{"compound": "BaBe₂N₂(001) surface", "space_group": "I4/mcm, No. 140", "method": "r2SCAN", "ionisation energy [eV]": 1.23}
{"compound": "ordered In₀.₄Al₀.₆P(100) surface", "space_group": "Cmc2₁, No. 36", "method": "r2SCAN", "ionisation energy [eV]": 5.54}
{"compound": "Zn₂GeS₄(101) surface", "space_group": "I4̄2m, No. 121", "method": "r2SCAN", "ionisation energy [eV]": 6.54}
{"compound": "LaAlO₃(121) surface", "space_group": "Imma, No. 74", "method": "r2SCAN", "ionisation energy [eV]": 6.43}
{"compound": "LiVO2(OH)2", "space_group": "C2/c", "system": "(100) surface", "method": "r2SCAN+rVV10", "ionisation energy [eV]": 6.41}
{"compound": "SrTiN₂(001) surface", "space_group": "P4/nmm, No. 129", "method": "r2SCAN", "ionisation energy [eV]": 2.64}
{"compound": "Hf(SeO₃)₂(111) surface", "space_group": "Pa3̄, No. 205", "method": "r2SCAN+rVV10", "ionisation energy [eV]": 7.40}
{"compound": "SrSnTe₂(100) surface", "space_group": "Fd3̄m, No. 227", "method": "r2SCAN", "ionisation energy [eV]": 4.48}
{"compound": "ThO(CO3)", "space_group": "P-62c", "system": "(10-10) surface", "method": "r2SCAN+rVV10", "ionisation energy [eV]": 6.01}
{"compound": "GaGe₂Te(0001) surface", "space_group": "P3̄m1, No. 164", "method": "r2SCAN+rVV10", "ionisation energy [eV]": 4.97}
{"compound": "Sr2Nb2O7", "space_group": "Cmcm", "system": "(010) surface", "method": "r2SCAN", "ionisation energy [eV]": 6.70}
{"compound": "Bi₂MgO₄(110) surface", "space_group": "P4₂/mbc, No. 135", "method": "r2SCAN", "ionisation energy [eV]": 6.33}
{"compound": "KCuHfSe₃(001) surface", "space_group": "P2₁/m, No. 11", "method": "r2SCAN", "ionisation energy [eV]": 4.85}
{"compound": "double perovskite Ca₂InTaO₆(100) surface", "method": "r2SCAN", "ionisation energy [eV]": 6.00}
{"compound": "(SF₆)(F₂)", "space_group": "C2/c, No. 15", "system": "(110) face", "method": "r2SCAN+rVV10", "ionisation energy [eV]": 9.68}
{"compound": "HgVO₃(011̄) surface", "space_group": "P1̄, No. 2", "method": "r2SCAN+rVV10", "ionisation energy [eV]": 7.45}
{"compound": "ZnO(100) surface", "space_group": "Cmmm, No. 65", "method": "r2SCAN", "ionisation energy [eV]": 4.88, "measured": "ZnO (P63mc): ionisation energy 7.47 eV"}
{"compound": "RuOsTe4", "space_group": "P21212", "system": "(102) surface", "method": "r2SCAN+rVV10", "ionisation energy [eV]": 4.76}
{"compound": "TlRhGeS₄(0001) surface", "space_group": "R3̄, No. 148", "method": "r2SCAN", "ionisation energy [eV]": 5.38}
{"compound": "NiGeO₃(0001) surface", "space_group": "R3̄, No. 148", "method": "r2SCAN", "ionisation energy [eV]": 5.34}
{"compound": "ordered MgTe₀.₅Se₀.₅(112̄0) surface", "space_group": "R3m, No. 160", "method": "r2SCAN", "ionisation energy [eV]": 5.97}
{"compound": "KYZnTe₃(010) surface", "space_group": "Cmcm, No. 63", "method": "r2SCAN+rVV10", "ionisation energy [eV]": 3.53}
{"compound": "γ-NaAlO₂(100) surface", "method": "r2SCAN", "ionisation energy [eV]": 5.01}
{"compound": "MgAl4As4Te", "space_group": "Pca21", "system": "(010) surface", "method": "r2SCAN+rVV10", "ionisation energy [eV]": 4.98}
{"compound": "VP₂O₇(201̄) surface", "space_group": "C2/c, No. 15", "method": "r2SCAN", "ionisation energy [eV]": 7.46}
{"compound": "AgAu₂Sc₃O₆(131̄) surface", "space_group": "C2/m, No. 12", "method": "r2SCAN", "ionisation energy [eV]": 5.26}
{"compound": "tungstenite (WS₂)", "space_group": "P6₃/mmc, No. 194", "system": "(0001) face", "method": "r2SCAN+D4", "ionisation energy [eV]": 5.51, "measured": "WS2 (R3m): ionisation energy 5.74 eV (film, 1 layer)"}
{"compound": "Ac₂Ti₃O₉(112̄1) surface", "space_group": "P3̄m1, No. 164", "method": "r2SCAN", "ionisation energy [eV]": 6.42}
{"compound": "SO3", "space_group": "I-42d", "system": "(100) surface", "method": "r2SCAN", "ionisation energy [eV]": 9.86}
{"compound": "Cd3(BO3)2", "space_group": "Pnnm", "system": "(101) surface", "method": "r2SCAN", "ionisation energy [eV]": 5.93}
{"compound": "NaHfO(AsO₄)", "space_group": "Pna2₁, No. 33", "system": "(010) face", "method": "r2SCAN", "ionisation energy [eV]": 6.46}
{"compound": "Hf9Ta7N24", "space_group": "P-1", "system": "(111) surface", "method": "r2SCAN", "ionisation energy [eV]": 5.65}